With PBE, we obtain for the Te (001) surface [Pm3̄m] (film 9.6 angstroms in thickness) a work function of 4.4 eV. As measured, Te (amorphous) has a work function of 4.95 eV.

With SevenNet-0 (machine-learned potential), we obtain for Si₃GeN₄O₂ [P1] an energy of mixing from Ge2N2O and Si2N2O in the Cmc21 structure of 1.767 meV/atom.

Calculations on a Pd-on-Ag substitution in Li₃Ag [P6₃/mmc] (Pd doping level: 25%) with r2SCAN yield a density of states within about 0.4 eV of the Fermi level of 0.325 states/eV per atom.

With PBE, we obtain for alpha-cristobalite SiO2 [P43212] a volume of 15 Å³/atom. Experiment gives it a volume of 14.36 Å³/atom (301 K, diffraction).

With PBEsol, we obtain for a neutral vacant N site (next to 3 Ge) in Ge₅SiN₈ [I4̄] (simulation box of 28 atoms) a mean outward shift of the defect site's first shell of neighbours of -0.115 Å and a largest shift of a host atom of 0.206 Å.

With SevenNet-l3i5 (machine-learned potential), we obtain for NbWSi₄ [C2/m] a formation energy of -0.4 eV/atom.

Calculations on the Ag₂PdSn (100) surface [Pmmn] (film 9.4 angstroms in thickness) with LDA yield a work function of 4.8 eV.

With r2SCAN, we obtain for the In₂PAs (112̄0) surface [R3̄m] (film 7.8 angstroms in thickness) a work function of 4.9 eV.

With rev-vdW-DF2, we obtain for WHfSe₄ [Cm] a volume of 22 Å³/atom.

With AM05, we obtain for NbW2CrP2 [P4mm] a density of states within about 0.4 eV of the Fermi level of 0.564 states/eV per atom.

With PBE, we obtain for the MnP-type CrP (001) surface [Pnma] (film 5.9 angstroms in thickness) (remark: doubtful) a density of states within about 0.2 eV of the Fermi level of 1.390 states/eV per atom.

Calculations on NaLiNb₂O₆ [R3m] with MACE-MPA-0 (machine-learned potential) (remark: doubtful: the cell and its end members may not have kept one structure) yield an energy of mixing from NaNbO3 and LiNbO3 in the R3m structure of 0.147 meV/atom.